formula & space group & functional & length of lattice vector a [Å] & calculated density [g/cm^3] & average nearest-neighbor distance [Å] & measured \\
\hline
C15 LaPt2 & Fd-3m & PBEsol & 7.748 & 15.11 & 2.897 & a = 7.774 Å (diffraction) \\